Computed values

[DFT (PBEsol)] CsRbBr2Cl4 (space group R-3m): volume = 30.9 Å³ per atom
[PET-OMat-S+D3(BJ) (machine-learned potential)] Na2H11PO8 (space group Pmn21): lowest optical phonon at the zone centre (negative if imaginary) = 68.26 cm⁻¹
[MACE-MPA-0 (machine-learned potential)] Ba2IrC6 (space group Fm-3m) (remark: without LO-TO splitting): highest zone-center phonon frequency = 936 cm⁻¹
[DFT (r2SCAN)] InBiS2 (space group R-3m): density of states within about 0.2 eV of the Fermi level = 0.132 states/eV per atom
[hybrid DFT (HSE06)] lithium aluminum selenide (space group Pmm2): calculated band gap = 3.29 eV [experiment: LiAlSe2 (Pna21): band gap = 3.6 eV (powder, optical band gap)]
[DFT-LDA] iron platinum (space group Pm-3m) (remark: not the ground state; doubtful: it includes the strain energy of another functional's geometry): energy relative to the P4/mmm structure = 214.0 meV/atom
[DFT (PBEsol)] calcium tetraborate (space group Cmcm): mean electron effective mass = 0.73 electron masses
[RPA@r2SCAN] strontium hydride fluoride (space group P4/nmm): formation energy = -2.40 eV per atom
[HLE17] GaBi2S4I (space group C2/m) (remark: doubtful): hole mass (harmonic mean over directions) = 1.170 m_e
[DFT (PBEsol)] BiSb3Te6 (space group C2/m), C2/m order with 37% unlike pairs: formation energy = -0.02 eV per atom
[MACE-MPA-0 (machine-learned potential)] zinc tin chloride ZnSnCl6 (space group P312) (remark: without LO-TO splitting): highest zone-center phonon frequency = 303 cm⁻¹
[DFT-LDA] uranium iron selenide UFeSe3 (space group Cmcm) (remark: doubtful): formation energy = -0.72 eV per atom